Simulation summary

compound  space group  case  functional  result  expt.
AgAsS  Pnma  -  DD-RSH-CAM with spin-orbit coupling  calculated band gap 0.71 eV  -
CaNbF6  R-3m  -  hybrid DFT (HSE06)  calculated least direct gap 2.33 eV; density 2.70 g/cm³; energy above competing phases -29 meV/atom  -
CaIrGa₃  Pm3̄m  -  DFT (r2SCAN)  density 8.40 g/cm³; energy above competing phases 58 meV/atom; cohesive energy 4.13 eV/atom; states at Fermi level 0.22 per eV per atom  -
Y4AgS2  Cmcm  (011) surface  DFT (r2SCAN)  surface energy 1.02 J/m²  -
CsPrZnSe₃(010) surface  Cmcm  -  r2SCAN+rVV10  surface energy 0.34 J/m²  -
InO(OH) (indium oxide hydroxide)  Pmn2₁  gap: HSE06, wavelength: 589, thickness: 500  r2SCAN with independent particles and HSE06's gap, at 589 nm  refractive index at 589 nm, if that lies below the direct gap 1.92; birefringence at 589 nm, if that lies below the direct gap 0.017  -
Sm₃InS₆  Pnnm  -  DFT (r2SCAN)  energy of formation -2.01 eV per atom  -
Hf₃Te₂  I4/mmm  -  r2SCAN+rVV10  depth of a free layer's highest filled level below the vacuum's 4.08 eV; step in the vacuum level across a free layer 0.00 eV; calculated excess of a free layer's band gap over the crystal's 0.00 eV; net moment of a free layer 0 μB per nm²; exfoliation energy 28.4 meV/Å²  -
monoclinic strontium monoaluminate  -  -  G0W0 from r2SCAN  calculated band gap by G0W0 7.39 eV  band gap = 6.5 eV
Hf₅NiPb₃  P6₃/mcm  -  r2SCAN+rVV10  shear modulus 61 GPa; Young's modulus 157 GPa  -
ScBO₃ (scandium orthoborate)  C2/c  -  DD-RSH-CAM  calculated excess of the least direct gap over the band gap by DD-RSH-CAM 0.06 eV  -
YCu₂ScTe₄  I4̄  -  r2SCAN+rVV10  net moment 0.00 μB per atom  -